Computed values

chalcopyrite ZnSiP$_2$ [I$\bar{4}$2d] / r²SCAN+rVV10 / incompressibility: 96 GPa [experiment: bulk modulus = 97.5 GPa (powder)]
Sc$_4$C$_2$As [R$\bar{3}$m] / DFT-r2SCAN / mean atomic volume: 17.1 Å^3/atom
Al$_2$Ti$_5$C$_3$ [R$\bar{3}$m] / DFT-r2SCAN / surface energy of the most stable facet and termination: 1.83 J m⁻² / work function Φ for the most stable facet and termination: 4.25 eV
Ag3Hg2In3Te8 [P-4] / r²SCAN+rVV10 / surface energy weighted by Wulff facet area fractions: 0.352 J m⁻² / flatness of the equilibrium crystal shape: 1.11 / degree of sphericity of the equilibrium crystal habit: 0.92 / energy of formation of a 5 nm nanocrystal: -0.166 eV atom⁻¹
AlIr2O6 [P321] / DFT-r2SCAN / mean atomic volume: 9.9 Å^3/atom
Al$_3$Ni$_2$Th [P6/mmm], (11$\bar{2}$1) slab, NSP calculation / DFT-r2SCAN / surface energy γ: 1.74 J m⁻²
TiNdLiO$_4$ [P4/nmm] / DFT-r2SCAN / incompressibility: 135 GPa
HgAg$_2$GeSe$_4$ [I$\bar{4}$] / r²SCAN+rVV10 / calculated E$_g$^dir: 0.23 eV
Bi$_2$HgAc [P4/nmm] / DFT-PBEsol / modulus of rigidity (G): 21 GPa / Young's modulus of elasticity: 55 GPa
Zn11GeMo12O48 [C2], no spin / r²SCANh / mean atomic volume: 10.8 Å^3/atom
MnV$_{12}$Ge$_3$ [Pmmm] / DFT-r2SCAN / largest local moment: 2.10 μ_B / net magnetization: 0.05 T / magnitude of the spin polarization at the Fermi level: 20 % / min(E$_{non}$-FM) − E$_{FM}$: 11 meV per magnetic atom
ZnNi$_5$ [Cmmm] / DFT-r2SCAN / largest local moment: 0.65 μ_B / net magnetization: 0.49 T / magnitude of the spin polarization at the Fermi level: 63 % / min(E$_{non}$-FM) − E$_{FM}$: 29 meV per magnetic atom
Ir$_2$MgTb$_2$ [C2/c], (010) slab / DFT-r2SCAN / vacuum work function: 3.50 eV
Ta$_3$ScC$_4$ [Cmmm], (201) slab / DFT-r2SCAN / surface energy γ: 1.67 J m⁻²
Sn$_8$Cd$_8$Sb$_4$As$_{12}$Br [P2], NSP calculation / r²SCAN+rVV10 / mean atomic volume: 29.5 Å^3/atom
N$_6$SO$_2$ [C2/c] / DFT-HSE06 / calculated energy band gap: 4.96 eV